DFT results

## LuRe2BC in Cmcm, No. 63, pH: 7
a Pourbaix diagram (r²SCAN, with tabulated energies of ions and oxides) results
driving force to decompose in water at pH 7 and 0 V: 1.46 eV per atom
share of its atoms other than O and H that dissolve or leave as gas at pH 7 and 0 V: 60 %
volume of the solids with oxygen that it turns into at pH 7 and 0 V, over its own: 0.0